When Ti2Ga (P63/mmc) is measured, a = 4.514 Å (B8_2 (Ni2In type)). We ran r2SCAN+rVV10 on Ti2Ga (P63/mmc) and found that its a-axis lattice constant is 4.506 angstrom and its lattice parameter c is 5.447 angstrom. We ran rev-vdW-DF2 on Pt₃Ta (No. 11) and found that its a-axis lattice constant is 4.903 angstrom, its lattice parameter b is 5.573 angstrom, its lattice parameter c is 9.342 angstrom and its crystallographic angle β is 100.62 degrees. As measured, PbCsI3 (Pnma) has a = 10.45, b = 4.796, c = 17.76 Å (295 K, diffraction, on the paper's own axes). We ran LAK on black orthorhombic PbCsI₃ and found that its a-axis lattice constant is 9.263 angstrom, its lattice parameter b is 12.672 angstrom and its lattice parameter c is 8.531 angstrom. Experiment gives FeNaCs2Cl6 (Fm-3m) a = 10.278 Å (30 K, neutron powder diffraction). We ran PBE on cubic FeNaCs₂Cl₆ and found that its a-axis lattice constant is 10.524 angstrom. When TaB2 (P6/mmm) is measured, a = 3.098, c = 3.225 Å (C32 (AlB2 type)). We ran PBE0 on AlB2-type TaB₂ (No. 191) and found that its a-axis lattice constant is 3.093 angstrom and its lattice parameter c is 3.280 angstrom. In the lab, GaCuSe2 (I-42d) shows a = 5.618 Å. When chalcopyrite GaCuSe₂ (No. 122) is calculated with LAK, the a-axis lattice constant is 5.717 angstrom and the lattice parameter c is 11.252 angstrom. In experiments on MnLuO3 (P63cm), a = 6.046, c = 11.394 Å (hexagonal YMnO3 type). When MnLuO₃ (No. 185) is calculated with optB86b-vdW, the a-axis lattice constant is 5.994 angstrom and the lattice parameter c is 11.446 angstrom. Experimentally, MoBaO4 (I41/a) has a = 5.585, c = 12.829 Å (298 K, diffraction). We ran SCAN on tetragonal MoBaO₄ and found that its a-axis lattice constant is 5.608 angstrom and its lattice parameter c is 12.670 angstrom.